Simulation summary

| formula | symmetry | case | method | remark | result | measured |
|---|---|---|---|---|---|---|
| ScBa<sub>2</sub>TaO<sub>6</sub> | Pmm2, orthorhombic | - | LDA | doubtful: it includes the strain energy of another functional's geometry | formation energy per atom -3.51 eV per atom | - |
| W2PtNi | Pmmm | +1.5% biaxial strain in the (001) plane | PBEsol | doubtful | strain energy 12.10 meV/atom | - |
| TiCoGe | P-62m, hexagonal | - | PBE | - | average DOS within approximately ±0.2 eV of the Fermi level 0.829 states/eV per atom; maximum site-projected spin moment 0.000 Bohr magnetons | - |
| ScAlO3 | Pm-3m | - | revTPSS | - | cell volume per atom 9.5 Å3/atom | ScAlO3 (Pnma): volume 9.30 Å³/atom (diffraction) |
| Fe<sub>2</sub>Co<sub>3</sub>Ni<sub>3</sub> | R-3m, rhombohedral | - | RPBE | - | calculated energy gap 0.00 eV | - |
| Cs<sub>2</sub>LiInCl<sub>6</sub> | P4/mmm, tetragonal | - | revPBE+D3(BJ) | - | calculated energy gap 0.66 eV | - |
| ordered W<sub>0.75</sub>Mo<sub>0.25</sub>S<sub>0.5</sub>Se<sub>1.5</sub> | P3m1, trigonal | - | HSE06+D3(BJ)-ATM | - | calculated lowest direct bandgap 1.834 eV | - |
| HfSnO<sub>4</sub> | Cmmm, orthorhombic | biaxially strained by +1% in the (001) plane | PBE | without LO-TO splitting | maximum zone-center phonon frequency (no LO-TO splitting) 721 cm⁻¹ | - |
| PbCaF<sub>4</sub> | R-3m, rhombohedral | - | PET-MAD-S 1.6 (machine-learned potential) | - | formation energy per atom -3.41 eV per atom | - |
| platinum(IV) sulfide | P-3m1, trigonal | +1.6% [1-100] uniaxial strain | r2SCAN+rVV10 | doubtful: it relaxed to a cell whose proportions differ from the given one's by over 8% | lowest zone-center optical phonon frequency (negative if imaginary) 300.6 cm⁻¹ | - |
| WZrTe<sub>4</sub> | Cm, monoclinic | P = 3 GPa | r2SCAN+D3(BJ) | - | cell parameter a 13.53 Å; b-axis length 3.643 Å; c lattice constant 6.377 Å; volumetric mass density 8.431 g/cm^3; avg. NN distance r<sub>NN</sub> 2.753 Å; avg. NN distance at the Zr site (6 neighbors) 2.848 Å | - |
| Rb<sub>2</sub>FBr | P4/mbm, tetragonal | - | PBE | doubtful | m<sub>h</sub>* (harmonic average over directions) 1.122 m_e | - |